First-principles data

[LDA] wurtzite ZnTe (space group P63mc): electron effective mass m* = 0.09 m_e; vs experiment: ZnTe (F-43m): electron mass 0.13 m_e